Simulation summary

Q: What does PET-OMat-S+D3(BJ) (machine-learned potential) give for ScBi2SeS3Cl (Cm, #8) ((001) biaxial strain, ε = +0.75%) (remark: doubtful: it relaxed to a cell whose proportions differ from the given one's by over 8%)?
A: The elastic strain energy is 0.927 meV atom⁻¹ and the average in-plane stress (tensile positive) is 0.849 GPa.

Q: What does MS0 give for C4H12Br4CuN2 (C2/c, #15) (pressure: 12 GPa)?
A: The largest local magnetic moment (spin contribution) is 0.504 μ_B.

Q: What does HSE06 hybrid DFT give for Zn2Ga2S5 (P63/mmc, #194)?
A: The computed minimum direct band gap is 2.072 eV.

Experiment gives unstrained La2O3 (P-3m1) a highest zone-centre phonon of 408 cm⁻¹ (single crystal, Raman spectroscopy).
Task: estimate the DFT (PBEsol) result for hexagonal lanthanum sesquioxide (P-3m1, #164) (+2% [11-20] uniaxial strain) (remark: without LO-TO splitting).
Answer: highest optical phonon frequency at Γ 439 cm⁻¹

Task: estimate the WC result for MnCo2Mg3 (P4/mmm).
Answer: magnetization M 1.01 μB per atom

Q: What does SevenNet-l3i5 (machine-learned potential) give for IrNiAg3Ru2 (Cm)?
A: The incompressibility is 163 GPa.

Measurements on Cu2ZnSiS4 (wurtz-stannite, Pmn21) find a band gap of 3.1 eV (indirect, E parallel to c, extrapolated to 0 K).
Q: What does DFT (PBEsol) give for CZSiS (Ama2, #40)?
A: The computed energy gap is 1.12 eV.

Q: What does DFT (PBEsol) give for TaTi2Cr4Mo (Pmmm, #47)?
A: The incompressibility is 211 GPa.

Q: What does HSE06 hybrid DFT give for Rb4BeAsP (Cm, #8)?
A: The configurational energy (R3m ordering taken as zero) is -0.635 meV atom⁻¹.

Task: estimate the MS1 result for TaMnNi5Rh (Pmmm, #47) (+0.8% [010] uniaxial strain).
Answer: near-Fermi-level density of states (DOS, window half-width ≈ 0.2 eV) 0.591 states/eV per atom, spin polarization near the Fermi level -37.36 %, largest local magnetic moment (spin contribution) 3.814 μ_B, elastic strain energy 0.676 meV atom⁻¹ and stress along the uniaxial loading direction (positive for tension) 2.001 GPa

Task: estimate the RS-DDH result for LaYO3 (P-6m2) (-0.8% biaxial strain in the (0001) plane).
Answer: computed energy gap 4.07 eV

Task: estimate the DFT (PBEsol) result for Al6P3AsSb2 (P3m1, #156).
Answer: incompressibility 70 GPa

Task: estimate the HSE06 hybrid DFT result for ZrSeTe (I212121, #24).
Answer: average volume per atom 38.8 Å3/atom

Task: estimate the r2SCAN meta-GGA result for CsNpCuS3 (Cmcm).
Answer: magnetization M 0.50 μB per atom

Q: What does DFT (PBEsol) give for SrAu2GeO4 (I222, #23)?
A: The average volume per atom is 16.0 Å3/atom.

Experiment gives unstrained CuGaO2 (rhombohedral delafossite, R-3m) a highest zone-centre phonon of 729 cm⁻¹ (Raman spectroscopy).
Q: What does DFT (PBEsol) give for 2H-copper(I) gallium oxide (uniaxial ε_[0001] = +2%, ε⊥ = 0) (remark: without LO-TO splitting)?
A: The highest optical phonon frequency at Γ is 703 cm⁻¹.

Q: What does DFT (PBEsol) give for Pd5Si2 (C2/c, #15)?
A: The enthalpy of formation is -0.64 eV/atom.

Task: estimate the DFT (PBEsol) result for Li2RaSiSe4 (I-42m) (on the lattice of Li2RaGeSe4).
Answer: GH 17.08 GPa, Hill-averaged Young's modulus 43.78 GPa, elastic constant C11 57.60 GPa, elastic constant C12 27.90 GPa and elastic constant C13 21.97 GPa

Task: estimate the HSEsol result for Cd2CoPtN (P4/mmm).
Answer: elastic constant C33 495.6 GPa, elastic constant C44 45.96 GPa, VRH Poisson's ratio 0.389, isotropic aggregate VP 4.171 km/s, vt (polycrystal) 1.778 km/s and ΘD (elastic) 244.6 K

Task: estimate the LMBJ result for Sr2AgSb (Fm-3m, #225) (remark: doubtful: the gap is so narrow that the bands may be inverted).
Answer: mh* (harmonic average over directions) 0.099 m₀

Q: What does DFT (PBEsol) give for ScLuAl2O6 (P-3m1, #164)?
A: The computed energy gap is 3.80 eV.

Task: estimate the r2SCAN meta-GGA result for OsGaO4 (P21/c, #14) ((100) biaxial strain, ε = +1%).
Answer: longest Os bond length in the first coordination shell 1.995 angstrom and out-of-plane strain ε⊥ for the (100) orientation -0.758 %

Q: What does PBEsol+DMFT give for vanadium(IV) oxide (Fm-3m, #225) (in the unit cell of WO2)?
A: The maximum long-time d-shell magnetic moment in the paramagnetic phase is 1.042 μ_B and the largest instantaneous d-shell moment m_inst is 1.569 μ_B.

Task: estimate the GW (G0W0 from HSE06) result for Al6NP4As (P3m1, #156).
Answer: computed minimum direct band gap 1.502 eV